crystal; symmetry; method; remark; result; experiment
monoclinic Ba4CuO4; Cm; DFT-r2SCAN; -; calculated smallest direct gap 0.43 eV; -
rhombohedral SiBI7; R3; DFT-HSE06; -; calculated smallest direct gap 3.67 eV; -
orthorhombic Na2CuO2; Immm; r2SCAN+U; -; calculated smallest direct gap 1.62 eV; -
tetragonal LaBiOSeS; P4/nmm; DFT-HSE06; -; calculated smallest direct gap 1.06 eV; band gap = 0.5 eV (polycrystal, diffuse reflectance)
CoSnF7; P-1; HSE06+D3; -; "calculated smallest direct gap 3.85 eV; crystal density 4.17 g cm⁻³"; -
monoclinic Ra2ZrO4; P2_1/c; DFT-HSE06; -; "calculated smallest direct gap 4.72 eV; crystal density 6.95 g cm⁻³; formation energy ΔEcp relative to the most competing phases 118 meV atom⁻¹"; -
cubic NaCuTe; F-43m; DFT-HSE06; -; "calculated smallest direct gap 1.70 eV; calculated band gap with SOC 1.46 eV"; -
triclinic Fe2SBr2; P-1; r2SCAN+rVV10; -; calculated smallest direct gap 0.31 eV; -
trigonal Gd2UO6; P-3m1; DFT-HSE06; -; calculated smallest direct gap 3.45 eV; -
tetragonal VTcO4; I4_1md; DFT-HSE06; -; calculated smallest direct gap 1.48 eV; -
hexagonal Ni3TiO5; P6_3/mmc; r2SCAN+U; -; calculated smallest direct gap 0.29 eV; -
MgSb2S4; Cmc21; DFT-HSE06; -; calculated smallest direct gap 2.21 eV; -
trigonal CaHg2F6; P-31m; DFT-HSE06; -; "calculated smallest direct gap 4.36 eV; calculated band gap with SOC 3.83 eV"; -
orthorhombic ordered AgIn0.5Al0.5O2; Pbcn; DFT-r2SCAN; -; calculated smallest direct gap 1.35 eV; -
hexagonal ZnBe2Se3; P6_1; r2SCAN+rVV10; -; calculated smallest direct gap 3.63 eV; -
Fe5O8; P43212; DFT-HSE06; -; "calculated smallest direct gap 1.64 eV; crystal density 4.70 g cm⁻³; formation energy ΔEcp relative to the most competing phases 80 meV atom⁻¹"; -
LiYZrON2; Imm2; DFT-HSE06; -; "calculated smallest direct gap 2.91 eV; calculated band gap with SOC 2.69 eV"; -
orthorhombic YInW2N6; Pmc2_1; r2SCAN+rVV10; -; calculated smallest direct gap 1.77 eV; -
FrDy2AlO5; R32; DFT-r2SCAN; 4f levels left out; calculated smallest direct gap 4.72 eV; -
triclinic Fe3TaSe5; P-1; r2SCAN+rVV10; -; calculated smallest direct gap 0.26 eV; -
Mo5O14Cl2; Cm; DFT-HSE06; -; calculated smallest direct gap 2.77 eV; -
NaRuO3; R-3; DFT-HSE06; -; calculated smallest direct gap 2.38 eV; -
hexagonal N2O5; P6_3/mmc; r2SCAN+rVV10; -; calculated smallest direct gap 0.93 eV; -
triclinic CuAuGeSe3; P-1; r2SCAN+rVV10; -; calculated smallest direct gap 0.55 eV; -